DFT results

compound	space group	case	theory	remark	result	observed
BaNi₃Li₂	P6/mmm	-	TM	-	mean atomic volume 15.2 Å^3/atom	-
Au₂MgSiO₄	C2/m	-	r²SCAN+D3(BJ)	doubtful	static dielectric constant 13.0	-
In₃BN₃P	P3m1	biaxial ε_∥ = +2%, (112̄0) plane	DFT (r2SCAN)	-	mean atomic volume 15.2 Å^3/atom	-
V₅RuGa₂	P4̄m2	-	hybrid DFT (HSE06)	-	mean atomic volume 13.2 Å^3/atom	-
Ga₂InB₂P₅	Cm	-	DFT (r2SCAN)	-	bulk modulus B 100 GPa	-
Be₃PbS₃Se	P3m1	-	BLYP+U	-	mean atomic volume 20.0 Å^3/atom	-
Pt₃Se₆S₂	P1	-	DFT (r2SCAN)	-	formation energy per atom -0.21 eV/atom	-
ceria (CeO₂)	Fm3̄m	sheared by +1.5% between the [001] and [110] axes	PET-OMat-S (machine-learned potential)	-	strain-induced change in total energy 0.485 meV atom⁻¹; tangential stress 0.750 GPa	-
β-WO₃	Pbcn	[100] axis strained uniaxially by +0.5%	hybrid DFT (HSE06)	-	d_max from W to its first coordination shell 2.115 angstrom; mean transverse normal strain -0.069 %	-
ScCoIr2B2	Cccm	+2% biaxial strain in the (010) plane	hybrid DFT (HSE06)	-	strain-induced change in total energy 13.74 meV atom⁻¹; avg. in-plane stress (+ = tension) 8.985 GPa	-
Sc₄Ga₅Si₃	Cm	-	DFT (r2SCAN)	-	formation energy per atom -0.45 eV/atom	-
Pd3Al2	I4/mmm	-	r²SCAN-L	-	DOS within ~0.2 eV of E_F 0.318 states/eV per atom	-
Ca₂PdAgP₂	P6̄m2	in the unit cell of Ca₂PdCuP₂	SCAN	-	DOS within ~0.2 eV of E_F 0.156 states/eV per atom	-
V₃Mo₅	P4/mmm	pressurized to 12 GPa	DFT (r2SCAN)	-	mean atomic volume 14.0 Å^3/atom	-
Ca₂AuMg	P4/mmm	-	HISS+SOC	-	mean atomic volume 26.9 Å^3/atom	-
LaLuCo2Si2	Imma	-	DFT-PBEsol	-	lowest ω_opt(Γ) (< 0 if imaginary) 89.58 cm⁻¹	-
RhO2F6	P-1	at 8 GPa	r²SCAN+D3(BJ)	without LO-TO splitting	ω_max(Γ) 1701 cm⁻¹	-
CdGa2S3Se	P1	-	SevenNet-l3i5 (machine-learned potential)	-	bulk modulus B 34 GPa	-
HfTiNbSn	P4mm	-	PET-OMat-S (machine-learned potential)	-	mean atomic volume 19.7 Å^3/atom	-
Ti₃Ru₄Ta	Pmmm	-	DFT (LDA)	-	DOS within ~0.2 eV of E_F 0.484 states/eV per atom	-
Ti₃Co₂In₃	P6̄2m	-	v2-sregTM	-	DOS within ~0.2 eV of E_F 0.530 states/eV per atom	-
AgAlSe₂	P4̄m2	biaxial ε_∥ = -0.75%, (001) plane	r²SCAN+SOC	-	strain-induced change in total energy 0.595 meV atom⁻¹; avg. in-plane stress (+ = tension) -0.509 GPa	-
TaW7	P4/mmm	-	vdW-DF-cx	doubtful: it includes the strain energy of another functional's geometry	formation energy per atom -0.06 eV/atom	-
Cu₂SnS₃	Imm2	-	DFT-PBEsol	-	mean atomic volume 19.5 Å^3/atom	Cu2SnS3 (Cc): volume 20.06 Å³/atom (293 K, diffraction)